Q: What does HSE06 give for In4GaN5 (space group R-3m) (on the lattice of Sc4GaN5)?
A: The theoretical smallest direct gap is 2.225 eV.
When Ga0.2In0.8N (alloy, P63mc) is measured, the band gap is 0.98 eV (film, 10 K, photoluminescence).

Task: estimate the LDA result for CuAg (space group P-6m2, no. 187).
Answer: V/N 13.7 Å3/atom